According to PBEsol, Na$_3$PSe$_4$ (space group Pmn2$_1$) has a hole effective mass m$_h$* harmonically averaged over directions of 1.879 m_e.

At the r2SCAN+D3(BJ)-ATM level, the yttrium phosphide YP$_5$ (space group P2$_1$/m) (under uniaxial strain of -1.6% in the [010] direction) shows a calculated bandgap of 0.30 eV.

At the AM05 level, the barium strontium arsenide Ba$_2$SrAs$_2$ (space group P-3m1) ((0001) in-plane biaxial strain of +1.5%) (remark: without LO-TO splitting) shows a highest Γ-point phonon frequency of 139 cm^-1.

At the PBEsol level, the cadmium mercury sulfide CdHg$_2$S$_3$ (space group I-4m2) shows a c$_{44}$ of 24.80 GPa, a Poisson's ratio from the Hill-averaged bulk and shear moduli of 0.377, a longitudinal sound velocity v$_l$ (polycrystalline) of 3.512 km/s, a S-wave velocity of the polycrystalline material of 1.563 km/s and a Debye temperature from elastic constants of 178.9 K.

According to OFR2, Lu$_4$CNO$_2$ (space group I4/mmm) has a D(E) averaged from about 0.2 eV below to about 0.2 eV above E$_F$ of 0.162 states/eV per atom.

At the MS1 level, the Sr-Pt-Ga compound SrPt$_3$Ga$_2$ (space group P6/mmm) shows an E$_f$ of -0.93 eV/atom.

At the PBEsol level, the Ti-Ta-W compound Ti$_2$TaW$_3$ (space group P3m1) shows an E$_f$ of -0.06 eV/atom.

According to BEEF-vdW, the gallium telluride Ga$_2$Te$_5$ (space group Cmc2$_1$) has a calculated lowest direct bandgap of 0.792 eV. In the lab, Ga2Te5 (I4/m) shows a smallest direct gap of 1.36 eV (film, optical absorption corrected for scattering).